Simulation summary

Calculations on Cd3SeTe2 in Cc with DFT-PBEsol yield a volume of 32.0 Å³/atom.
Calculations on MgZrAuIn in F-43m with PET-OMat-S (machine-learned potential) yield a volume of 20.6 Å³/atom.
With HSE12, we obtain for Co3Ag in Pmmn a volume of 14.2 Å³/atom.
Calculations on MgCdPt3Si in R3m with SevenNet-0 (machine-learned potential) yield a volume of 16.6 Å³/atom.
Calculations on FeNi3P2 in C2/c with DFT-r2SCAN yield a volume of 11.1 Å³/atom.
Calculations on Nb6Zn2MgIn3 in I4mm with PET-OMat-S (machine-learned potential) yield a volume of 18.5 Å³/atom.
With DFT-r2SCAN, we obtain for Si2CGe in Fmm2 a volume of 16.4 Å³/atom.
With DFT-r2SCAN, we obtain for Y6Sn3N2 in I4/mmm a volume of 24.9 Å³/atom.
Calculations on YZn2Ga2 in Fmmm with PET-OMat-S (machine-learned potential) yield a volume of 18.6 Å³/atom.
Calculations on BaSr2Mn2Si4O14 in C2 with MACE-MPA-0 (machine-learned potential) yield a volume of 13.3 Å³/atom. In the lab, it shows a volume of 12.65 Å³/atom (diffraction).
With rVV10, we obtain for Bi2Sb4S4Te5 in Cm a volume of 31.0 Å³/atom.
With DFT-PBEsol, we obtain for Mg4AuZn3 in R-3m a volume of 17.2 Å³/atom.